- O5 Sn1 W1 (Pm), +1.5% biaxial strain parallel to (001): GGA-PBEsol (remark: doubtful: the gap is so narrow that the bands may be inverted) electron effective mass m* 0.46 m_0
- yttrium orthoaluminate (R3m): vdW-DF electron effective mass m* 0.33 m_0
- Ga1 In2 La1 O6 (R3): MACE-MPA-0+D3(BJ) (machine-learned potential) bulk modulus K 136 GPa
- Ir1 O4 Ta1 (P2$_{1}$/c), external pressure of 10 GPa: GGA-PBEsol cell volume per atom 10 A^3/atom
- TiO2 (P3221), +0.8% biaxial strain in the (0001) plane: GGA-PBEsol (remark: doubtful) hole eff. mass (directional harmonic avg.) 1.624 m_0 [measured: unstrained TiO2 (anatase, I41/amd): hole mass = 0.8 m_e (298 K)]
- Mg1 O6 Sn5 (P4mm), +1.5% biaxial strain parallel to (001): PET-OMAD-S+D3(BJ) (machine-learned potential) E$_{strain}$ 3.931 meV per atom, mean in-plane stress (negative in compression) 2.497 GPa
- ZnGaAlO4 (R3m), +2.25% shear strain between [11-20] and [1-100]: GGA-PBEsol electron effective mass m* 0.27 m_0
- As1 In4 P2 Sb1 (P-4m2), external pressure of 2 GPa: MACE-MPA-0 (machine-learned potential) (remark: without LO-TO splitting) highest-frequency Γ mode without LO–TO splitting 310 cm⁻¹
- Ge2 Te5 V2 (P-3m1): DFT-LDA net magnetization 0.5 μB/atom
- Cd5 S1 Se2 Te2 (R3m): Stillinger-Weber (force field) Voigt–Reuss–Hill shear modulus 25.99 GPa, aggregate Young's modulus Y (VRH) 66.21 GPa, C$_{11}$ 83.41 GPa, C$_{12}$ 31.03 GPa, C$_{13}$ 29.48 GPa, C$_{33}$ 92.29 GPa
- S1 Se1 Sn1, freestanding sheet, +3% in-plane biaxial strain: r2SCAN+D3(BJ) (remark: doubtful) E$_{vac}$ − E$_{VBM}$ 6.7 eV
- CuScW2O8 (P2): HSE06 hybrid DFT calculated E$_{gap}$ 1.7 eV
- S3 Se1 W2, freestanding sheet, +4% in-plane biaxial strain: DFT-LDA (remark: doubtful) electron affinity χ 4.6 eV
- As1 Ga1 Ni1 (F-43m): SevenNet-0 (machine-learned potential) cell volume per atom 16 A^3/atom
- Al1 Fe1 La2 O6 (R-3), uniaxial strain ∥ [0001]: -1.5%: SevenNet-0 (machine-learned potential) cell volume per atom 12 A^3/atom
- KScZr2O6 (P4/mmm), on the lattice of KScTi2O6: r2SCAN meta-GGA calculated minimum direct energy gap 2.231 eV
- InGaN2 (R3m), +1.5% biaxial strain in the (0001) plane: revPBE+D3 E$_{strain}$ 5.133 meV per atom, mean in-plane stress (negative in compression) 3.850 GPa
- Ge1 Si3 Ta2 Ti2 (Pmm2): GGA-PBEsol largest Si–ligand distance in the first coordination shell 3.198 Å
- Br2 Cs1 I1 Pb1 (P4/mmm), Pmmm site ordering: GGA-PBEsol c lattice constant 5.867 Å, mass density 4.827 g/cm^3, mean NN distance 3.216 Å
- Co3 Fe4 Ni1 (Im-3m), uniaxial strain ∥ [111]: -2%: PET-OMat-S (machine-learned potential) cell volume per atom 11 A^3/atom
- Cs2 Mn1 Te2 (Ibam), uniaxial strain ∥ [010]: -1.5%: HSE06 hybrid DFT largest local magnetic moment (spin contribution) 4.487 μ_B
- diplatinum silicide (Pnma): DFT-LDA (remark: doubtful: it includes the strain energy of another functional's geometry) E$_{f}$ -0.7 eV per atom [measured: Pt2Si (I4/mmm): formation enthalpy = -213 kJ/mol (298 K)]
- MgCdGeSiO6 (R3), -1.5% biaxial strain in the (0001) plane: GGA-PBEsol electron effective mass m* 0.31 m_0
- B1 lead(II) selenide, biaxially strained by +1.6% in the (001) plane, cell otherwise fixed: HSE06 hybrid DFT calculated E$_{gap}$ 1.0 eV [measured: unstrained PbSe (Fm-3m): band gap = 0.26 eV (295 K, optical absorption edge)]
- S1 Se5 W3, freestanding sheet, +2% in-plane biaxial strain: HSE06@PBE (remark: doubtful) E$_{vac}$ − E$_{VBM}$ 5.3 eV
- Al2 Ga4 P3 Sb3 (Pmm2): MACE-MPA-0+D3(BJ) (machine-learned potential) bulk modulus K 71 GPa
- Al1 In1 O3 (R3c): GGA-PBE electron effective mass m* 0.27 m_0
- Ti2IrNiSi2 (P21/m), -1.5% uniaxial strain along [001]: r2SCAN meta-GGA cell volume per atom 14 A^3/atom
- B-niobium(V) oxide, uniaxial [100] strain of -1.5%, laterally clamped: GGA-PBE (remark: doubtful) hole eff. mass (directional harmonic avg.) 3.152 m_0
- C1 Nb1 P2 Ti2 (P3m1): SevenNet-l3i5 (machine-learned potential) cell volume per atom 14 A^3/atom
- Ge3 Pb1 Si2 (Cm): GGA-PBE DOS within ~0.4 eV of E$_{F}$ 0.094 states/eV per atom, Voigt–Reuss–Hill shear modulus 36.60 GPa, aggregate Young's modulus Y (VRH) 89.85 GPa
- HfZrS3Se, sheet: r2SCAN meta-GGA electron affinity χ 5.2 eV